At the DFT (PBEsol) level, monoclinic cobalt diantimonide (-2.4% uniaxial strain along [100]) shows a cell volume per atom of 19 Å³ per atom.

According to DFT (PBE), NaAgO (P4/mmm) has a cell volume per atom of 16 Å³ per atom. Measurements on NaAgO (I-4m2) find a volume of 17.37 Å³/atom (diffraction).

At the Tersoff (force field) level, 6H-SiC (P63mc) (started as P63mc) shows an incompressibility of 241 GPa. In the lab, it shows a bulk modulus of 218.4 GPa (6H, pressure derivative fixed at 4.19, XRD).

According to DFT (PBEsol), C14 ScFe2 (P63/mmc) (-1% biaxial strain in the (0001) plane) has a lattice parameter a of 4.791 Å, a c of 7.989 Å, a mass density of 6.553 g/cc, an average distance from each atom to its closest neighbor of 2.529 Å, a shortest Sc nearest-neighbour distance of 2.812 Å and a d_max from Sc to its first coordination shell of 2.981 Å. In the lab, unstrained ScFe2 (C14 MgZn2 type, P63/mmc) shows a = 4.953, c = 8.093 Å (polycrystal, X-ray diffraction).